Calculated properties

optB88-vdW+U gives a neutral vacancy on the Zn sublattice (V_Zn) in MgZnO2 (P3m1) (36-atom supercell at +2% (0001) epitaxial strain) a net spin moment of the cell of 2 μB and a largest spin moment on one atom of 0.254 μB.

DFT-PBEsol predicts that Se substituting for Br in YBi2O4Br (P4/mmm) (1 in 4) has a substitution energy of 2.3 eV.

PBE+D3(BJ) gives a two-dimensional structure of PtSSe (P2_1/m) (1L) a calculated smallest direct gap of 1.680 eV.

vdW-DF2 gives the (001) surface plane of LaNiBN (P4/nmm) (film thickness 7.4 Å) (remark: doubtful: it includes the strain energy of another functional's geometry) a surface energy of 0.9 J/m².

PBE+D3(BJ) gives a neutral vacancy on the Se sublattice (V_Se) (next to 3 W) in WMoS2Se2 (P3m1) (24-atom simulation cell) a mean outward shift of the defect site's first shell of neighbours of -0.064 Å and a largest shift of a host atom of 0.079 Å.

PBE+D3(BJ) predicts that a two-dimensional structure of WSSe (R3m) (number of layers: 3) (remark: doubtful) has an electron affinity of 3.3 eV.

PBE+rVV10L gives a two-dimensional structure of Ge2SSe (Pmc2_1) (number of layers: 4) (remark: doubtful) an ionization potential of 4.4 eV. Experiment gives Ge2SSe (alloy, Pnma) an ionisation energy of 5.6 eV (XPS).

DFT-PBEsol gives the (111) surface plane of Fe (Fm-3m) (film thickness 3.9 Å) (remark: doubtful) a density of states within about 0.2 eV of the Fermi level of 1.948 states/eV per atom.

DFT (LDA) predicts that ZrSiN2O (Cm) has a hole mass (harmonic mean over directions) of 1.441 m_e.

PBE+D3(BJ) predicts that Cd3HgSe3S (Pm) (remark: doubtful: it includes the strain energy of another functional's geometry) has a formation energy of -0.5 eV per atom.

DFT-PBEsol predicts that the neutral Si self-interstitial (Si_i) in SnSi4Ge5 (I-4m2) (30 atoms per supercell, pure elements as reference) has a formation energy of 3.2 eV.

DFT-r2SCAN gives FeCo2Ni (P3m1) a lattice constant a of 2.485 Å and a lattice constant c of 8.178 Å.

r²SCAN+rVV10 predicts that the (110) surface plane of rutile TiO2 (film thickness 9.7 Å) has an ionization potential of 7.7 eV. In the lab, it shows an ionisation energy of 8.2 eV ((110) face).

DFT-PBEsol gives a neutral vacancy on the Y sublattice (V_Y) in YInN2 (R-3m) (28-atom simulation cell) a mean outward shift of the defect site's first shell of neighbours of 0.160 Å and a largest shift of a host atom of 0.162 Å.

DFT-PBEsol gives a substitutional Au impurity at the Tl site (Au_Tl) (site 2 of 3) in Th3Tl5 (Cmcm) (1-in-20 replacement) a density of states within about 0.4 eV of the Fermi level of 0.632 states/eV per atom.

DFT-PBEsol gives a neutral vacancy on the O sublattice (V_O) in cassiterite (SnO2) (24-atom supercell at +2% (001) epitaxial strain) a mean outward shift of the defect site's first shell of neighbours of -0.040 Å and a largest shift of a host atom of 0.092 Å.

DFT-PBE predicts that a substitutional Al impurity at the Hf site (Al_Hf) in HfPtS2Se2 (Imm2) (1-in-4 replacement) has a substitution energy of 2.0 eV.

AM05 gives neutral H at an interstitial site (H_i) in NaPt3B (P6/mmm) (30 atoms per supercell, pure elements as reference) (remark: doubtful: it includes the strain energy of another functional's geometry) a formation energy of 0.0 eV.

PET-MAD-S 1.6+D3(BJ) (machine-learned potential) gives CuAu-ordered InGaP2 (P-4m2) a volume of 23 Å³ per atom.

DFT-PBE predicts that the (110) surface plane of zinc-blende GaSb (film thickness 8.6 Å) has an ionization potential of 4.4 eV. Experiment gives it an ionisation energy of 4.79 eV (single crystal, (110) face, 1x1 surface).

optB88-vdW gives N substituting for O in AgO (P42/mmc) (1 in 16) a density of states within about 0.4 eV of the Fermi level of 0.474 states/eV per atom.

revPBE predicts that a two-dimensional structure of MoReS3Se (Pm) (1L) has a density of states within about 0.2 eV of the Fermi level of 0.521 states/eV per atom.

RPBE predicts that a substitutional Si atom (Si_C) in a sheet of C (1-in-32 replacement) (remark: doubtful) has an electron affinity of 4.0 eV.

MEAM (force field) predicts that the (001) surface plane of bcc Cr (film thickness 5.6 Å) has a surface energy of 2.3 J/m². As measured, Cr (Im-3m) has a mean surface energy of 2.3 J/m² (solid-vapor, at the melting point).

RPBE+D3 predicts that NaLiCO3 (C2/m) (remark: doubtful: it includes the strain energy of another functional's geometry) has an energy of mixing from Na2CO3 and Li2CO3 in the C2/m structure of 57.29 meV/atom.

DFT-PBEsol gives LaPb3 (P4/mmm) (biaxially strained by +1% in the (001) plane) a lattice constant a of 4.923 Å and a lattice constant c of 4.829 Å.

DFT-PBEsol predicts that the (110) surface plane of zinc-blende GaP (film thickness 7.8 Å) has an electron affinity of 4.2 eV. When it is measured, the electron affinity is 3.45 eV (single crystal, (110) face, cleaved surface, approximate preliminary value, photoemission).

DFT-PBEsol predicts that L12 Pd3Au (Pm-3m) (remark: doubtful) has a density of states within about 0.4 eV of the Fermi level of 1.151 states/eV per atom.

PBE+D3(BJ) predicts that a neutral H interstitial in InGaAs2 (P1) (24-atom cell, from the pure elements) (remark: doubtful: it includes the strain energy of another functional's geometry) has a formation energy of 1.4 eV.

DFT-PBEsol predicts that the (10-10) surface of WP (P63mc) (7.8 Å film) has a density of states within about 0.4 eV of the Fermi level of 0.834 states/eV per atom.

vdW-DF-cx predicts that PdNi5 (P2/m) has a net magnetic moment of 0.6 μB per atom.

DFT-PBEsol predicts that FeCo2Si6 (P-3m1) has a formation energy of -0.5 eV per atom.